Experiment gives bulk TaAl (phase not stated) a band gap of 0 eV (metallic, no gap). The (11-20) surface of TaAl (space group P63/mmc) (8.7 Å film) was studied in HISS, where its calculated band gap equals 0.00 eV. Within HSE12s, the (101) surface of Sn4SbAs2 (space group I-42m) (5.2 Å film) is found to have a calculated band gap of 0.00 eV. Within HISS, SrCa4O5 (space group No. 12) is found to have a calculated band gap of 6.01 eV. The (110) surface of FePt2Zn (space group P4/mmm) (3.9 Å film) was studied in PBEsol+DMFT, where its calculated band gap equals 0.00 eV. Within HISS+SOC, the (100) surface of PbClI (space group No. 129) (11.8 Å film) is found to have a calculated band gap of 2.79 eV. Within HISS+SOC, Al2Te5 (space group No. 12) is found to have a calculated band gap of 1.53 eV. Within HSEsol, the (110) surface of ZrAu2Al (space group No. 225) (7.0 Å film) is found to have a calculated band gap of 0.00 eV. Within Hartree-Fock, BaSr3Sn2Te6 (space group P1) is found to have a calculated band gap of 6.87 eV. Within HSE06, the (10-10) surface of Co2NiGa3 (space group P-3m1) (7.0 Å film) is found to have a calculated band gap of 0.00 eV. Within HSE06, TiSnTe4 (space group Cmc21) is found to have a calculated band gap of 0.57 eV. Within TASK, La2PdGa (space group P4/mmm) is found to have a calculated band gap of 0.00 eV. A (100) film of RhAs (about 11 Å thick) was studied in HSE06, where its calculated band gap equals 0.00 eV. Within r²SCAN, the (100) surface of NbMo2Al8 (space group No. 12) (4.5 Å film) is found to have a calculated band gap of 0.00 eV. Within HSE12, SrY2F8 (space group No. 5) is found to have a calculated band gap of 9.54 eV. Within HSE06, the (100) surface of BaAgSn (space group P4/nmm) (9.7 Å film) is found to have a calculated band gap of 0.00 eV. Within HISS, V2MoRu3 (space group No. 123) is found to have a calculated band gap of 0.00 eV. In experiments on FeGe (P6/mmm), the band gap is 0 eV (hexagonal kagome (CoSn type), metallic, no gap). Within v2-sregTM, B35 FeGe is found to have a calculated band gap of 0.00 eV. The (11-20) surface of MgPb2S2Se (space group No. 164) (8.1 Å film) was studied in HISS, where its calculated band gap equals 2.55 eV. HfSnPtSe6 (space group Cm) was studied in HSEsol, where its calculated band gap equals 1.52 eV. Pb2Sn2S3Te (space group Amm2) was studied in PBE0-1/3, where its calculated band gap equals 1.45 eV. YHf4Ru5 (space group No. 123) was studied in HSE06, where its calculated band gap equals 0.00 eV. The (110) surface of YScPt2 (space group No. 225) (9.5 Å film) was studied in LDA, where its calculated band gap equals 0.00 eV. Within HSE06, the (001) surface of LaPd2Au (space group Pmma) (6.8 Å film) is found to have a calculated band gap of 0.00 eV. The (11-20) surface of Fe3Ga2 (space group No. 166) (8.1 Å film) was studied in HSE06, where its calculated band gap equals 0.00 eV. GaBAl6N4As4 (space group No. 1) was studied in rMS-RPBEl, where its calculated band gap equals 0.15 eV. The (100) surface of TaMo2Si6 (space group No. 12) (11.8 Å film) was studied in vdW-DF3-opt1, where its calculated band gap equals 0.00 eV. Within HSE06, the (010) surface of cementite-type Cr3C (9.9 Å film) is found to have a calculated band gap of 0.00 eV. Within PBEsol, the (11-20) surface of SrIrZnSn (space group No. 160) (4.4 Å film) is found to have a calculated band gap of 0.00 eV. BaSbAsP (space group No. 5) was studied in r²SCAN, where its calculated band gap equals 0.00 eV. Within r²SCAN, the (010) surface of TiVO4 (space group No. 11) (9.2 Å film) is found to have a calculated band gap of 0.51 eV. Within HSE06, In4SiCS2 (space group No. 121) is found to have a calculated band gap of 1.22 eV. Ag2HgGeSe3Te (space group No. 8) was studied in r²SCAN, where its calculated band gap equals 0.00 eV.